DFT results

compound & symmetry & system & observed & functional & remark & result \\
\hline
monoclinic YScTa2O8 & P2 & - & - & r²SCAN+D3(BJ)-ATM & - & calculated widest gap near the Fermi level 4.726 eV; calculated gap between filled and empty levels 4.726 eV \\
TaWO4 & Cmmm & (100) surface, 7.0 Å film & - & PET-MAD-S 1.6 (machine-learned potential) & - & surface energy 1.71 J/m2 \\
trigonal Sc2AlN3(10-10) surface & P-3m1 & 13.4 Å thick & - & HSEsol & - & calculated band gap 1.80 eV \\
hexagonal WC & P-6m2 & (11-20) surface, 4.4 Å film & - & DFT-PBE & - & density of states within about 0.2 eV of the Fermi level 0.769 states/eV per atom \\
orthorhombic LaSbO4 & Pbcn & - & - & DFT-PBEsol & - & volume 15.0 Å³/atom \\
InGaS2 & P63mc & - & - & DFT (LDA) & - & calculated smallest direct gap 0.704 eV \\
CaGa2P2 & P63/mmc & (11-20) surface, 7.7 Å film & - & PBE+D3 & doubtful: it includes the strain energy of another functional's geometry & surface energy 1.05 J/m2 \\
trigonal InAlN2(11-20) surface & P3m1 & 8.2 Å thick & - & DFT (LDA) & - & mean distance to the nearest neighbour 1.905 Å; distance between the film's outermost nuclei 6.925 Å; shortest distance between two atoms 1.797 Å \\
monoclinic HgZnSeTe & P2 & neutral Te vacancy (next to 1 Hg and 3 Zn), 24-atom host supercell & - & PBE0@PBE & - & calculated widest gap near the Fermi level 1.189 eV; calculated gap between filled and empty levels 1.189 eV \\
Fe2CoNi3 & C2 & - & - & MEAM (force field) & without LO-TO splitting & highest zone-center phonon 296 cm-1 \\
rutile MoO2 & - & - & volume 11.02 Å³/atom (diffraction) & DFT-PBE & - & volume 11.6 Å³/atom \\
orthorhombic Sn2GeSi & Pmm2 & - & - & PET-MAD-S 1.6 (machine-learned potential) & - & shear modulus (Hill average) 28.71 GPa; Young's modulus (Hill average) 73.06 GPa \\
Ga2AlP2Sb & - & (11-20)-oriented slab, ≈8-Å-thick layer with the outermost Sb substituted by As, indices in the ordered crystal's lattice basis & - & DFT-PBE & - & ionization potential 5.02 eV \\
trigonal CaZn2P2 & P-3m1 & - & - & LAK & - & calculated smallest direct gap 1.900 eV \\
monoclinic Sn2GeSi3N8 & Pm & neutral antisite Ge on the Si sublattice (site 3 of 3), pure-element reservoirs, 28-atom supercell & - & DFT-PBE & doubtful: it includes the strain energy of another functional's geometry & formation energy 2.51 eV \\
rhombohedral ScSbSTe2 & R3m & 2D form, 1 ML & - & PBE+D3(BJ) & - & formation energy -0.72 eV/atom \\
Fe2ZnHgSb4 & P-3m1 & - & - & DFT-PBEsol & - & lattice constant a 4.202 Å; lattice constant c 21.12 Å \\
FeOCl-type TiNI & - & 2D form, thickness of 2 layers & - & PBE+D3(BJ) & doubtful: the k-mesh, or the interpolation on it, may be too coarse & work function 5.32 eV \\
cubic NiSe2 & Pa-3 & B substitutional on Se, on 1 of 16 sublattice sites & - & PET-OMAD-S (machine-learned potential) & - & substitution energy 2.04 eV \\
orthorhombic HfW & Cmmm & - & - & DFT-PBEsol & doubtful: it includes the strain energy of another functional's geometry & formation energy 0.19 eV/atom \\
rhombohedral ZnZrO3 & R3c & - & - & DFT-PBEsol & - & formation energy -2.64 eV/atom \\
orthorhombic TiMo2RuN2(100) surface & Imm2 & 8.3 Å thick & - & r²SCAN+rVV10 & - & density of states within about 0.2 eV of the Fermi level 0.528 states/eV per atom \\
orthorhombic In2GaP3(010) surface & Imm2 & 6.1 Å thick & - & DFT-r2SCAN & - & calculated band gap 0.91 eV \\
Cu3Zn & R-3m & (11-20) surface, 3.8 Å film & - & MACE-MPA-0 (machine-learned potential) & - & surface energy 1.31 J/m2 \\